Simulation summary

Experiment gives Sr2Nb2O7 (Cmc21) a volume of 13.58 Å³/atom (diffraction). With HSEsol, we obtain for layered perovskite Sr2Nb2O7 [Cmc21] a volume of 14 Å³/atom. Experimentally, VIr (Cmmm) has a volume of 13.67 Å³/atom (diffraction). With DFT-PBEsol, we obtain for alpha-VIr [Cmmm] a volume of 13 Å³/atom. Experiment gives CsI (Pm-3m) a formation enthalpy of -1.796 eV/atom (298 K). Calculations on B2 CsI with PET-MAD (a learned potential that was trained on r2SCAN), at its own relaxed structure and not DFT's yield an energy of formation of -1.8 eV/atom. Experiment gives FeWO4 (P2/c) an ordered moment of 4.75 μB (for Fe, 30 K, neutron powder diffraction). Calculations on wolframite-type FeWO4 (using the r2SCAN+U-optimized structure) with r2SCAN with its own U and V yield a spin moment of Fe of 3.50 μB. With optB88-vdW, we obtain for CsLaP4O12 [P21] a lattice constant a of 7.255 Å, a lattice constant b of 9.332 Å, a lattice constant c of 8.849 Å and a cell angle β of 99.37 degrees. With DFT-PBE, we obtain for Ag2CrO4 [Pnma] a calculated least direct gap of 1.40 eV. Calculations on BaGd2ZnO5 [Pnma] with DFT-r2SCAN yield a calculated least direct gap of 3.48 eV. In experiments on CsGeBr3 (R3m), a = 7.905, c = 9.976 Å (powder X-ray diffraction). With r2SCAN+D4, we obtain for rhombohedral CsGeBr3 a lattice constant a of 7.888 Å and a lattice constant c of 9.987 Å.